First-principles data

BrINbO in C2, monoclinic by r2SCAN+rVV10 → formation energy -1.63 eV/atom
cadmium hydroxyfluoride (Cd(OH)F) in Pmn2₁, orthorhombic by HSE06 hybrid DFT → calculated least direct gap 3.81 eV
Cs₂MgO₆Te₂ in R3̄m, rhombohedral by r2SCAN+rVV10 → magnetic moment 0.00 μB/atom
MgNaSb in Pnma, orthorhombic by r2SCAN+rVV10 → formation energy -0.65 eV/atom
K2NbO3(OH) in Cm by HSE06 hybrid DFT → calculated least direct gap 4.16 eV
NaNb₂O₆Rb in P4mm, tetragonal by r2SCAN meta-GGA → density 4.52 g/cm³, energy above competing phases 29 meV/atom, cohesive energy 5.88 eV/atom
2H-LiNbS₂ in P6₃/mmc, hexagonal, carriers: both by a calculation of masses (PBEsol's bands fitted to HSE06's, with spin-orbit coupling only for holes) → least vertical distance from the electrons' band to the next, near its edge, in HSE06 0.56 eV, mean hole mass in HSE06 0.55 mₑ, hole mass in HSE06, in the lightest direction 0.52 mₑ, hole mass in HSE06, in the heaviest direction 0.60 mₑ, density-of-states mass of the holes in HSE06 0.53 mₑ, assured density-of-states mass of the holes in HSE06 0.53 mₑ
Sr2Mg3Zn in P63/mmc by r2SCAN meta-GGA → volume 28.5 Å³/atom
Be₆LaRh₄ in P6̄m2, hexagonal by r2SCAN meta-GGA → magnetic moment 0.00 μB/atom
Fe₃Ti in Fm3̄m, cubic by r2SCAN meta-GGA → magnetic moment 1.35 μB/atom
KInMo2O8 in P-3m1 by r2SCAN meta-GGA → volume 17.7 Å³/atom [observed: KInMo2O8 (Pnma): volume 15.81 Å³/atom (diffraction)]
AsNaTe₂ in C2/c, monoclinic by r2SCAN meta-GGA → magnetic moment 0.00 μB/atom
Al₃Cl₁₆Li₃Si in P4̄3n, cubic by r2SCAN meta-GGA → formation energy -1.81 eV/atom
ZnC₂N₄H₂ in P2₁/c, monoclinic by r2SCAN+rVV10 → density 2.69 g/cm³, cohesive energy 4.61 eV/atom
BaBr₂F in C2/m, monoclinic by an optimally tuned hybrid (PBE-based, with a spin-orbit correction) → calculated excess of the least direct gap over the band gap, by the optimally tuned hybrid 0.13 eV
Sb2S2ICl in Pmc21 by a calculation of effective masses (r2SCAN on HSE06+D3's structure, without spin-orbit coupling) → mean hole mass 1.57 mₑ, density-of-states mass of the electrons 1.52 mₑ, electron mass in the lightest direction in r2SCAN 0.26 mₑ, electron mass in the heaviest direction 2.29 mₑ, electrons' distance to the next band at their edge 0.18 eV, density-of-states mass of the holes 3.13 mₑ